Computed values

SevenNet-l3i5 (machine-learned potential) run on GeSc2Te4 [I-4m2] finished: volume per atom = 29 Å^3/atom
HSE06+D3(BJ) run on 1T-PtS₂ finished: volume per atom = 17 Å^3/atom [experiment: volume = 18.26 Å³/atom (diffraction)]
SevenNet-l3i5 (machine-learned potential) run on Pd₈Sn [I4/mmm] finished: volume per atom = 16 Å^3/atom
EAM (force field) run on Ti₃MoCu₂ [P4/mmm] (remark: doubtful: it relaxed to a cell whose proportions differ from the given one's by over 8%) finished: volume per atom = 15 Å^3/atom
r2SCAN+D3(BJ) run on In2Al5GaTe4S4 [Cm] finished: volume per atom = 27 Å^3/atom
HSE06 run on CsKNa2Se2 [P21/m] finished: volume per atom = 32 Å^3/atom
PET-MAD-S 1.6+D3(BJ) (machine-learned potential) run on BeZnGe2As4 [I-4] finished: volume per atom = 21 Å^3/atom
PET-OMat-S (machine-learned potential) run on ordered CaPdAs₀.₂₅P₀.₇₅ [Fmm2] finished: volume per atom = 21 Å^3/atom
r²SCAN run on Y2RhNiAl [Imm2] finished: volume per atom = 19 Å^3/atom
PBEsol run on NaHgF₃ [R3c] finished: volume per atom = 15 Å^3/atom
PBEsol run on ordered PbS₀.₄Se₀.₆ [Immm] finished: volume per atom = 27 Å^3/atom
r²SCAN run on IrRhGa8Al2 [I422] finished: volume per atom = 17 Å^3/atom
r²SCAN run on Ti₂RuSi₂ [P4/mbm] finished: volume per atom = 15 Å^3/atom
MACE-MPA-0 (machine-learned potential) run on Hf₂NbGe [P4/mmm] finished: volume per atom = 19 Å^3/atom
SevenNet-l3i5 (machine-learned potential) run on Rh₅Ni [P4/mmm] finished: volume per atom = 14 Å^3/atom
r²SCAN run on ZnCN2 [R-3m] finished: volume per atom = 11 Å^3/atom [experiment: ZnCN2 (I-42d): volume = 13.16 Å³/atom (293 K, diffraction)]
rev-vdW-DF2 run on AlTe [C2/m] finished: volume per atom = 31 Å^3/atom
PBE0 run on LaLuO3 [P-6m2] finished: volume per atom = 20 Å^3/atom
PBEsol run on Hf2ZrTi3Sn3 [Amm2] finished: volume per atom = 20 Å^3/atom
PBEsol run on ScTiNi₂ [P4/mmm] finished: volume per atom = 14 Å^3/atom
SevenNet-0 (machine-learned potential) run on Ba₃Si₂GeO₉ [R3̄m] finished: volume per atom = 13 Å^3/atom
rigid-ion Morse (force field) run on ordered Sr₀.₅Ca₀.₅Mg₂O₃ [C2/m] finished: volume per atom = 12 Å^3/atom
r²SCAN run on Ba₃Lu₂O₆ [I4/mmm] finished: volume per atom = 18 Å^3/atom
AM05 run on Mg4Se3S [Pm-3m] finished: volume per atom = 20 Å^3/atom